Computed values

We ran DFT-PBEsol on trigonal MgCdZnO₃ (P3m1, No. 156) (remark: doubtful) and found that its directionally averaged hole effective mass (harmonic mean) is 1.072 m0.
In experiments on unstrained ZnS (F-43m), the volume is 20.51 Å³/atom (diffraction). When zinc-blende ZnS (F4̄3m, No. 216) (-0.5% axial strain in the [110] direction) is calculated with WC, the cell volume per atom is 20 Å^3/atom.
When rhombohedral ordered MgSe₀.₅Te₀.₅ (R3m, No. 160) is calculated with DFT (r2SCAN), the cell volume per atom is 30 Å^3/atom.
When unstrained Lu2CdS4 (Fd-3m) is measured, the volume is 23.41 Å³/atom (diffraction). When spinel Lu₂CdS₄ (ε_biax = +1.6% in the (001) plane) is calculated with DFT-PBE, the cell volume per atom is 25 Å^3/atom.
We ran PET-MAD-S 1.6 (machine-learned potential) on cubic SrHfO₃ (Pm3̄m, No. 221) (using the SrTiO₃ cell parameters) and found that its bulk modulus is 332 GPa.
We ran PET-OMat-S (machine-learned potential) on rhombohedral Mn₂Se₃ (R3̄, No. 148) (remark: without LO-TO splitting) and found that its highest optical phonon frequency at Γ is 221 cm⁻¹.
We ran DFT (r2SCAN) on tetragonal ScNbO₄ (P4̄m2, No. 115) (remark: without LO-TO splitting) and found that its highest optical phonon frequency at Γ is 666 cm⁻¹.
In experiments on Gd2O3 (cubic D5_3, Ia-3), the density is 7.407 g/cm³. We ran DFT-PBEsol on hexagonal Gd2O3 (P-3m1) and found that its lattice constant a is 3.705 Å, its c lattice constant is 5.834 Å, its mass per unit volume is 8.677 g/cm³ and its mean nearest-neighbour distance is 2.299 Å.
When trigonal ordered Cs₀.₅Li₁.₅O (P3̄m1, No. 164) is calculated with PET-MAD-S 1.6 (machine-learned potential), the frequency of the lowest Γ-point optical mode (negative values denote imaginary frequencies) is -28.83 cm⁻¹.
We ran r2SCAN+D4 on monoclinic Ag₂TeO₃ (C2/m, No. 12) (-3% axial strain in the [100] direction) and found that its m_e* is 1.02 m0.
We ran rev-vdW-DF2 on trigonal SnPt₂S₆ (P3̄m1, No. 164) and found that its frequency of the lowest Γ-point optical mode (negative values denote imaginary frequencies) is 27.89 cm⁻¹.
We ran PBE+U on monoclinic CuCrPbO₄ (C2/m, No. 12) and found that its formation enthalpy is -1.5 eV atom⁻¹.
In experiments on AlN (F-43m), the electronic permittivity is 4.2 (zinc blende). We ran DFT (LDA) on zinc-blende AlN and found that its mean clamped-ion dielectric constant is 4.594.
When rhombohedral ordered InGa₀.₅Al₀.₅O₃ (R3, No. 146) is calculated with DFT-PBEsol, the directionally averaged hole effective mass (harmonic mean) is 1.937 m0.
When trigonal ordered In₀.₇₅Ga₀.₁₂₅Al₀.₁₂₅N (P3m1, No. 156) (ε_biax = +3% in the (0001) plane) is calculated with DFT (LDA), the out-of-plane strain normal to (0001) is -2.180 %.
When Zr3Ti4N7 (Immm) (-2% biaxial strain in the (100) plane) is calculated with DFT-PBE, the lattice constant a is 3.154 Å, the lattice constant b is 4.341 Å, the c lattice constant is 21.41 Å, the mass per unit volume is 6.380 g/cm³, the mean nearest-neighbour distance is 2.143 Å and the minimum first-shell coordination distance d_min of Ti is 2.118 Å.
We ran DFT (LDA) on tetragonal BaYMn₂O₅ (P4/mmm, No. 123) (without spin polarization) and found that its calculated VBM–CBM gap is 0.0 eV.
We ran MACE-MPA-0 (machine-learned potential) on hexagonal NdGaGe (P6̄m2, No. 187) (remark: not the ground state) and found that its cell volume per atom is 22 Å^3/atom.
We ran DFT-PBEsol on a sheet of SnPtS2Se2 and found that its formation enthalpy is -0.4 eV atom⁻¹.
When cubic YAg₄In (F4̄3m, No. 216) (ε_biax = -0.5% in the (001) plane) is calculated with vdW-DF (remark: doubtful), the average DOS within approximately ±0.2 eV of the Fermi level is 0.075 states/eV per atom.
We ran DFT (LDA) on a 2D sheet of NbW₂S₆ (uniaxial strain of -1.2% parallel to the shortest primitive vector) and found that its WF is 6.0 eV.
When Fe2Pt3Mn3 (P4mm) is calculated with DFT-PBEsol (remark: doubtful), the mass per unit volume is 14.21 g/cm³, the mean nearest-neighbour distance is 2.531 Å, the lattice constant a is 3.692 Å, the c lattice constant is 7.385 Å and the average Mn-site bond length (12 nearest neighbors) is 2.560 Å.
We ran rSCAN on LiPtF6 (R-3) and found that its cell volume per atom is 12 Å^3/atom.
When tetragonal ordered Ba₀.₅Ca₀.₅HfO₃ (P4/mmm, No. 123) is calculated with DFT-PBEsol, the mass per unit volume is 7.552 g/cm³, the mean nearest-neighbour distance is 2.209 Å, the lattice constant a is 4.108 Å, the c lattice constant is 8.213 Å and the average Ca-site bond length (12 nearest neighbors) is 2.865 Å.